First-principles data

| crystal | space group | system | theory | remark | result | expt. |
|---|---|---|---|---|---|---|
| CeCo2Zn | P6_3/mmc, No. 194 | - | DFT (r2SCAN) | - | net spin moment 0.00 μB/atom | - |
| Y2Ir3Ge5 | Ibam, No. 72 | (101) face | DFT (r2SCAN) | - | adsorption energy of intact H2 (r²SCAN) -0.23 eV | - |
| monoclinic CaGa2O4 | - | - | hybrid DFT (HSE06) | - | cell volume per atom 13.4 Å³ per atom | volume = 13.29 Å³/atom (diffraction) |
| Sr2Ga2O5 | Ima2 | - | r2SCAN+rVV10 | - | E_form -2.64 eV atom⁻¹ | - |
| beta-As2Te3 | R-3m | - | r2SCAN+rVV10 | - | density 6.24 g/cc; energy above the convex hull of competing phases 17 meV atom⁻¹; energy of cohesion 2.72 eV atom⁻¹ | As2Te3 (C2/m): cohesive energy = 2.64 eV per atom (heats of formation); As2Te3 (monoclinic, C2/m): density = 6.25 g/cm³ |
| Rh2O3(II)-type In2O3 | - | - | hybrid DFT (HSE06) | - | calculated lowest direct bandgap 2.53 eV; calculated SOC-corrected band gap 2.53 eV; density 7.52 g/cc; energy above the convex hull of competing phases 51 meV atom⁻¹ | In2O3 (Ia-3): band gap = 2.6 eV; In2O3 (bcc, Ia-3): density = 7.18 g/cm³; In2O3 (cubic, Ia-3): band gap = 2.8 eV (direct) |
| Dion–Jacobson RbCa2Ta3O10 | - | - | hybrid DFT (HSE06) | - | E_form -2.97 eV atom⁻¹ | - |
| Pt5B2 | C2/c, No. 15 | (312) face | r2SCAN+rVV10 | - | surface energy 1.95 J m-2 | - |
| BiGa2S4 | P4/nnc | - | r2SCANh | - | E_form -0.73 eV atom⁻¹ | - |
| BaCu2Sb2 | I4/mmm | (116) surface | RPBE | on (116), O next to Ba and Cu, H to Ba, Cu and Sb | E_ads(dissociated H2O, adjacent fragments, RPBE) 0.03 eV | - |
| LaNb4O6 | P4/mmm, No. 123 | - | DFT (r2SCAN) | - | density 7.20 g/cc; energy above the convex hull of competing phases 81 meV atom⁻¹; energy of cohesion 6.89 eV atom⁻¹; DOS(EF) 0.38 per eV per atom | - |
| MgAl2O4 spinel | Fd-3m | - | r2SCAN+rVV10 | - | E_form -3.32 eV atom⁻¹ | formation enthalpy = -2299.9 kJ/mol, or -3.4053 eV/atom (298 K) |
| Y5HfN6 | C2/m, No. 12 | - | DFT (r2SCAN) | - | net spin moment 0.00 μB/atom | - |
| Sc4C3 | I-43d, No. 220 | - | derived from HSE06, and from the study of doping limits (r2SCAN+rVV10, against HSE06's band edges) | - | doping-limit window width 1.81 eV | - |
| cubic BaNbO3 | - | - | DFT (r2SCAN) | - | net spin moment 0.00 μB/atom | - |
| Ba7Nb4MoO20 | P3m1, No. 156 | (01-11) face | the study of adsorption in HSE06 (starting from r2SCAN's structures) | - | adsorption energy E_ads of CO calculated with the HSE06 hybrid functional -0.51 eV | - |
| Cd2P2O7 | C2/c, No. 15 | - | r2SCAN for the defects, against the other code's G0W0 band edges | - | p-type doping limit above the G0W0 VBM 1.67 eV; n-type doping limit below the G0W0 CBM 0.47 eV | - |
| AuCu3-type LaSn3 | - | (111) face | RPBE | on (111), O next to La, H to La and Sn | activation barrier Ea for dissociating gaseous H2O on the surface, calculated with the RPBE functional 0.51 eV; RPBE energy barrier for H2O dissociation from the molecularly adsorbed state 0.93 eV; RPBE energy of the H2O dissociation transition state relative to the gas-phase molecule and clean surface 0.514 eV | - |
| Cd2OTe | I-42d | - | HSEsol | - | calculated VBM–CBM gap 0.44 eV | - |
| Sc2In2S | R-3m, No. 166 | (10-14) face | RPBE | - | RPBE-calculated nitrogen adsorption energy ΔE_N* -0.93 eV | - |
| GdRu2B2 | Fddd, No. 70 | (111) face | RPBE | - | RPBE-calculated hydrogen adsorption energy ΔE_H* -0.76 eV; DFT-RPBE CO adsorption energy -2.255 eV; E_ads(H) − E_ads(CO) (RPBE) 1.50 eV | - |
| K3(SH)S | P2_1/c, No. 14 | - | r2SCAN+rVV10 | - | shear modulus 8 GPa; Young's modulus E 20 GPa | - |
| Tm4AsS3 | Pm-3m, No. 221 | (100) face | r2SCAN+rVV10 | - | surface energy 0.88 J m-2 | - |
| Ag3TaS4 | P-43m, No. 215 | - | DD-RSH-CAM with spin-orbit coupling | - | calculated DD-RSH-CAM direct–fundamental gap difference Eg,dir − Eg 0.60 eV | - |
| NbWB | Cmcm, No. 63 | (111) face | DFT (r2SCAN) | - | surface energy 3.27 J m-2 | - |
| Ba3PbN | P6_3/mmc, No. 194 | - | DFT (r2SCAN) | - | density 5.96 g/cc; energy above the convex hull of competing phases -3 meV atom⁻¹; energy of cohesion 3.48 eV atom⁻¹; DOS(EF) 0.56 per eV per atom | - |
| CaZrO3 | Cmcm, No. 63 | - | DFT (r2SCAN) | - | cell volume per atom 13.1 Å³ per atom | CaZrO3 (Pm-3m): volume = 12.99 Å³/atom (diffraction) |
| ordered CoGa0.5Al0.5 | P4/mmm, No. 123 | - | DFT (r2SCAN) | - | net spin moment 0.00 μB/atom | - |
| In4AsTe3 | I4/mmm, No. 139 | - | DFT (r2SCAN) | - | density 6.72 g/cc; energy above the convex hull of competing phases 136 meV atom⁻¹; energy of cohesion 2.73 eV atom⁻¹; DOS(EF) 0.33 per eV per atom | - |
| Ge4TeSe3 | Pmn21 | P on Se's site | a hydrogen-like model (on r2SCAN+rVV10's band mass) | a hydrogen-like estimate | depth of the defect's deepest level from the nearer band edge 0.00 eV; ionisation energy of the P acceptor (EA − E_VBM) 0.00 eV | - |
| Zr4PtGa | P4/mcc, No. 124 | (310) face | DFT (r2SCAN) | - | electron work function 3.71 eV | - |
| orthorhombic Gd2Mo3O12 | - | (100) face | DFT (r2SCAN) | perhaps lowered by a distortion | surface energy 0.63 J m-2 | - |